DFT results

| Crystal | Space group | Case | Functional | Cell volume per atom [Å³/atom] | expt. |
|---|---|---|---|---|---|
| Nb2Fe2In | No. 127 | - | r²SCAN | 15 | - |
| Ti8Ni | I4/mmm | - | r²SCAN | 16 | - |
| tetragonal rutile VO2 | - | uniaxially strained by -1.5% along [110] | PBEsol | 10 | unstrained VO2 (P42/mnm): volume 9.77 Å³/atom (diffraction) |
| NiAs-type MoN | P63/mmc | at 1.5 GPa | r²SCAN | 10 | MoN (P63mc) at ambient pressure: volume 10.01 Å³/atom (diffraction) |